r2SCANh gives CuTaO3 (#12) a formation energy per atom of -2.3 eV/atom.
DFT-r2SCAN gives liberite (lithium beryllium silicate) a formation energy per atom of -2.8 eV/atom.
rev-vdW-DF2 predicts that Sc2NCl2 (#164) has a formation energy per atom of -2.2 eV/atom.
r2SCAN+rVV10 gives Sb3Te2S (P-3m1) a formation energy per atom of -0.2 eV/atom.
DFT-r2SCAN gives ordered Mg0.5Hg1.5In (#187) a formation energy per atom of 0.0 eV/atom.
DFT-HSE06 gives ErBO3 (C2/c) a formation energy per atom of -3.3 eV/atom.
r2SCAN+rVV10 predicts that ZrSnO3 (#148) has a formation energy per atom of -2.7 eV/atom.
vdW-DF-cx predicts that As3Se2 (R-3m) has a formation energy per atom of 0.0 eV/atom.
DFT-HSE06 gives Cu4ZrSe4 (I-42m) a formation energy per atom of -0.7 eV/atom.
DFT-r2SCAN gives Rb2BaNb2O7 (#12) a formation energy per atom of -2.9 eV/atom.
DFT-r2SCAN predicts that Tm3Ru2Ge3 (#63) has a formation energy per atom of -0.9 eV/atom.
DFT-r2SCAN predicts that TbCoGa5 (P4/mmm) has a formation energy per atom of -0.5 eV/atom.
DFT-r2SCAN gives Mn5Ge (#65) a formation energy per atom of -0.1 eV/atom.
DFT-r2SCAN predicts that Er3Pd8Sb4 (Fm-3m) has a formation energy per atom of -0.9 eV/atom.
DFT-r2SCAN predicts that cubic magnesium hexafluorozirconate has a formation energy per atom of -4.0 eV/atom.
DFT-r2SCAN predicts that La2O2(O2) (#12) has a formation energy per atom of -3.1 eV/atom.
DFT-r2SCAN gives MnGa2 (#123) a formation energy per atom of -0.2 eV/atom.
DFT-PBEsol predicts that Ti5CuGa3 (#193) has a formation energy per atom of -0.4 eV/atom.
DFT-r2SCAN gives ZnAlSbTe (R3m) a formation energy per atom of -0.4 eV/atom.
r2SCAN+rVV10 predicts that Th5As4Te (#166) has a formation energy per atom of -1.5 eV/atom.
DFT-r2SCAN gives Co2CuGe2 (#51) a formation energy per atom of -0.1 eV/atom.
r2SCAN+rVV10 predicts that YPdF6 (P-1) has a formation energy per atom of -2.9 eV/atom.
Measurements on HfAl3 (I4/mmm) find a formation enthalpy of -148 kJ/mol (give or take 0.021, at 300 K, by direct drop calorimetry). rev-vdW-DF2 predicts that D023 hafnium trialuminide has a formation energy per atom of -0.4 eV/atom.
DFT-r2SCAN predicts that inverse spinel magnesium gallate (#74) has a formation energy per atom of -2.4 eV/atom.
r2SCAN+rVV10 gives SrMo2O4(AsO4)2 (P21/c) a formation energy per atom of -2.0 eV/atom.
DFT-r2SCAN predicts that LuZr2N3 (#164) has a formation energy per atom of -2.0 eV/atom.
Experiment gives NiTiO3 (R-3) a formation enthalpy of -287.35 kcal/mol (298 K). r2SCAN+U gives NiTiO3 (R3c) a formation energy per atom of -2.5 eV/atom.
DFT-r2SCAN predicts that La3BiO6 (Cmcm) has a formation energy per atom of -3.1 eV/atom.
r2SCAN+D4 predicts that GeSiTe3 (#162) has a formation energy per atom of -0.1 eV/atom.
DFT-PBEsol gives Li4YAs2 (#166) a formation energy per atom of -0.9 eV/atom.
r2SCAN+U gives CuMn2O5 (#15) a formation energy per atom of -1.5 eV/atom.
DFT-r2SCAN gives InNb2S4 (#44) a formation energy per atom of -1.1 eV/atom.